DFT results

Task: estimate the PBE result for Co21Ga2C6 (space group Fm-3m, #225).
Answer: magnetization M 0.61 Bohr magnetons per atom

Q: What does PBEsol give for HfTaMo2 (space group P4/mmm, #123)?
A: The formation energy per atom is -0.09 eV per atom.

Q: What does PBEsol give for a nanosheet of NaGaSeTe?
A: The D(E) averaged from about 0.2 eV below to about 0.2 eV above E_F is 1.089 states/eV per atom.

Q: What does PBEsol give for ordered Sc0.8Al0.2N (space group R-3m, #166) (remark: without LO-TO splitting)?
A: The highest phonon wavenumber at q = 0 (without LO–TO splitting) is 689 cm-1.

Task: estimate the r²SCAN result for HfZrTi2O8 (space group Amm2, #38) (remark: doubtful).
Answer: directional harmonic mean hole mass ⟨1/m_h*⟩⁻¹ 1.211 mₑ

Measurements on BaTiO3 (P4mm) find an electronic permittivity of 5.76 (square of refractive index), a refractive index of 2.4 (average) and a size of the birefringence of 0.097 (single crystal, at 450 nm).
Q: What does PBEsol give for tetragonal BaTiO3?
A: The wavenumber of the lowest-lying optical phonon at the Brillouin zone centre (negative if imaginary) is -117.2 cm-1, the one-third of the trace of the high-frequency dielectric tensor is 6.202, the static refractive index n(0) averaged over directions is 2.490 and the refractive index difference n_e − n_o is -0.158.

Q: What does HSE06@PBE give for LaBiAl2O6 (space group P4_2/mcm, #132)?
A: The calculated band gap E_g is 4.23 eV.

Q: What does PBE give for Al2AsSb (space group R3m)?
A: The formation energy per atom is -0.29 eV per atom.

Q: What does PET-OMAD-S+D3(BJ) (machine-learned potential) give for ordered Cd0.5Zn0.5Se (space group P3m1, #156) (fixed CdZnS2 cell) (remark: without LO-TO splitting)?
A: The highest phonon wavenumber at q = 0 (without LO–TO splitting) is 277 cm-1.

Q: What does vdW-DF give for KNaTaNbO6 (space group Pmmm, #47)?
A: The electron effective mass m* is 0.41 mₑ.

Q: What does r²SCAN give for ordered Zr0.25Hf0.75O2 (space group P2/m, #10)?
A: The directional harmonic mean hole mass ⟨1/m_h*⟩⁻¹ is 2.033 mₑ, the shear modulus (VRH average) is 106.0 GPa, the polycrystalline Young's modulus (Hill) is 274.6 GPa, the ν_H is 0.295 and the v_L (polycrystal) is 6.644 km/s.

Task: estimate the SevenNet-0 (machine-learned potential) result for HoPtBi (space group P4_2/mmc, #131).
Answer: shear modulus (VRH average) 20.97 GPa, polycrystalline Young's modulus (Hill) 58.43 GPa, C11 106.8 GPa, C12 82.61 GPa, C13 76.29 GPa and C33 144.1 GPa

Task: estimate the PET-OMat-S (machine-learned potential) result for RuCoAs (space group P4/nmm, #129).
Answer: shear modulus (VRH average) 77.65 GPa, polycrystalline Young's modulus (Hill) 206.9 GPa, C11 284.3 GPa, C12 159.5 GPa, C13 144.6 GPa and C33 398.1 GPa

In the lab, unstrained Si (4-layer polytype, P63/mmc) shows a highest zone-centre phonon of 516 cm⁻¹ (powder, Raman at room temperature).
Q: What does PW91 give for hexagonal diamond Si (space group P63/mmc) (+1% uniaxial strain along [1-100], other dimensions held) (remark: without LO-TO splitting)?
A: The highest phonon wavenumber at q = 0 (without LO–TO splitting) is 495 cm-1.

Task: estimate the PET-OMAD-S (machine-learned potential) result for AuLiZn2 (space group Fm-3m, #225).
Answer: volume per atom 14.3 Å^3/atom

In the lab, Si0.5Ge0.5 (alloy, amorphous) shows an optical gap of 1.45 eV (film, hydrogenated a-Si,Ge:H, about 50 at.% Ge, glow discharge, Tauc plot).
Task: estimate the GFN1-xTB (tight binding) result for ordered Si0.5Ge0.5 (space group Imm2, #44) (under biaxial strain of +2% in the (001) plane, other dimensions fixed) (remark: doubtful: the gap is so narrow that the bands may be crossed or inverted).
Answer: calculated band gap E_g 0.08 eV